Simulation summary

When ZnAsP (P2_1) is calculated with HSE, the calculated energy gap is 1.79 eV. When SrCuScS3 (Cmcm) is calculated with HSE, the calculated energy gap is 1.89 eV. In experiments on it, the band gap is 2.24 eV (powder, diffuse reflectance). We ran r²SCAN on rock-salt cesium fluoride (Fm-3m) and found that its calculated energy gap is 6.14 eV. When CsF (Fm-3m) is measured, the band gap is 10.0 eV. When ScBa2HO3 (P4/nmm) is calculated with DD-r2SCANH with spin-orbit coupling, the calculated energy gap is 5.86 eV. We ran DD-r2SCANH with spin-orbit coupling on beta-PbO (Pbcm) and found that its calculated energy gap is 3.27 eV. In the lab, PbO (Pbcm) shows a band gap of 2.7 eV (β-PbO massicot, orthorhombic). When potassium selenocyanate (KSeCN) (Pbcm) is calculated with HSE, the calculated energy gap is 4.67 eV. When Au2MgPbS4 (I-4) is calculated with HSE, the calculated energy gap is 0.00 eV. When MgAgKTe2 (P3m1) is calculated with HSE, the calculated energy gap is 1.74 eV. We ran r²SCAN on Zn2Ir2RuLi (Amm2) (nonmagnetic calculation) and found that its calculated energy gap is 0.00 eV. We ran G0W0 with spin-orbit coupling on zinc iodate (Zn(IO3)2) (P2_1) and found that its calculated energy gap is 5.40 eV. When Zn(IO3)2 (P21) is measured, the optical gap is 3.9 eV (at room temperature, by optical absorption). When MgYb2F6 (P2_1/c) is calculated with r²SCAN, the calculated energy gap is 0.09 eV. When GeAsSe (C2/m) (start: r²SCAN) is calculated with GW (G0W0@r2SCAN), the calculated energy gap is 1.75 eV. When Mg11Cu8Sn5Sb6 (C2) is calculated with r²SCAN, the calculated energy gap is 0.00 eV. When KPaO3 (P4/mbm) is calculated with HSE, the calculated energy gap is 5.02 eV. We ran HSE on TaI2ClF6 (Cc) and found that its calculated energy gap is 2.39 eV. We ran HSE on Ga2ZnP4 (C2/c) and found that its calculated energy gap is 1.24 eV.